Calculated properties

crystal & space group & system & functional & remark & result & lab value \\
\hline
MgFBr & P6_3/mmc, hexagonal & - & optB88-vdW & - & electron band mass 0.38 mₑ & - \\
VCl2Br2 & Cm, monoclinic & at 3 GPa & LDA & - & calculated energy band gap 0.0 eV & - \\
indium aluminum phosphide (InAlP2) & P-4m2, tetragonal & - & PBE & - & lowest optical phonon frequency at Γ (imaginary shown as negative) 99.92 1/cm; average high-frequency dielectric constant 9.447; n_avg (long-wavelength limit, mean over directions) 3.074 & InAlP2 (alloy, F-43m): refractive index 2.9251 (film, at 1735.21 nm, spectroscopic ellipsometry at 1.735 µm) \\
titanium platinum silicide (TiPt7Si8) & Pm, monoclinic & - & PBEsol & - & mean density of states in a window of roughly ±0.4 eV centred on EF 0.368 states/eV per atom & - \\
GaInPSb & P3m1, trigonal & under biaxial strain of -0.5% in the (0001) plane & r2SCAN+D3(BJ) & - & energy relative to the unstrained structure 0.668 meV atom⁻¹; mean in-plane normal stress in the tension-positive convention -0.745 GPa & - \\
strontium niobium oxide (SrNbO3) & Pm-3m, cubic & at 10 GPa & PBE & - & volume per atom 13 Å³ per atom & SrNbO3 (Pnma) at ambient pressure: volume 13.07 Å³/atom (diffraction) \\
scandium indium nitride (Sc2InN3) & P-3m1, trigonal & - & r2SCAN+D3(BJ) & without LO-TO splitting & highest optical phonon frequency at Γ 641 1/cm & - \\
wurtzite AlAs & P6_3mc, hexagonal & - & PBEsol & without LO-TO splitting & highest optical phonon frequency at Γ 357 1/cm & AlAs (zinc blende, F-43m): highest zone-centre phonon 363 cm⁻¹ (Raman) \\